Calculated properties

α-cristobalite germanium(IV) oxide by HSE06 => theoretical band gap 5.5 eV [observed: GeO2 (rutile, P42/mnm): band gap 4.68 eV (10 K, optical absorption)]
Ta4BeB3 (Pmm2) by r2SCAN => bulk modulus 275 GPa
S1 Se1 Tl1 (C2) by G0W0 with spin-orbit coupling => theoretical band gap 1.5 eV
Cu7 Ge1 (Fm-3m) by r2SCAN => volume 12 Å³ per atom
Pt1 Rb2 Te2 (Immm) by HSE06 => theoretical band gap 1.7 eV
Al1 K1 Te2 (I4/mcm) by AFQMC on cohesion (with the RPA's size correction) => cohesive energy by AFQMC 3.28 eV per atom, share of the cohesive energy that comes from correlation 39.6 %
Ca1 Pb3 Te4 (R-3m) by r²SCAN+rVV10 => energy of formation -0.8 eV per atom
Li1 Mg1 O4 Sb1 (Imma) by r²SCAN+rVV10 => energy of formation -2.2 eV per atom
Ca3 Ge4 Pt4 (Immm) by r2SCAN => bulk modulus 95 GPa
clinometaborite (metaboric acid) by HSE06 => theoretical least direct gap 8.55 eV
Ba1 Be2 P2 (I4/mmm) by r2SCAN => energy of formation -0.9 eV per atom
Mn23FeO32 (P-1) by r²SCAN+U => shear modulus 51 GPa, Young's modulus 136 GPa
MnFeSi2 (P21), (102) surface by r2SCAN => surface energy 1.9 J/m²
Fe4 Ga1 Mn1 (P-1) by PBEsol+DMFT at 600 K with a fixed double counting, paramagnetic => paramagnet's gap by DMFT 0.0 eV, largest instantaneous local moment along one axis by DMFT 3.32 μB, lasting local moment by DMFT 3.00 μB
O8 Si2 V3 (Cmce) by r2SCAN => net moment 0.0 μB per atom
Bi2 O9 Si3 (P6_3/m) by r2SCAN => density 5.56 g/cm³, energy above competing phases 3 meV/atom, cohesive energy 5.60 eV/atom
strontianite (strontium carbonate) by r2SCAN => volume 13 Å³ per atom [observed: volume 12.84 Å³/atom (diffraction)]
Cd3 In2 S6 (R3) by HSE06 => theoretical least direct gap 2.28 eV
Cd2GeSiP4 (I-4) by r2SCAN => volume 22 Å³ per atom
C2 Cr2 V1 (Cmcm), (011) surface, treated as non-magnetic by PBEsol => surface energy 3.0 J/m²
Ca10 F2 O24 S3 Si3 (Pm) by r2SCAN => net moment 0.0 μB per atom
Ba1 O3 Ta1 (P6_3/mmc) by r2SCAN => shear modulus 63 GPa, Young's modulus 164 GPa
Co3 Ni1 (P6_3/mmc), (0001) surface by r2SCAN => surface energy 2.4 J/m²
KTeF5 (Pbcm) by r2SCAN => volume 17 Å³ per atom [observed: volume 17.39 Å³/atom (diffraction)]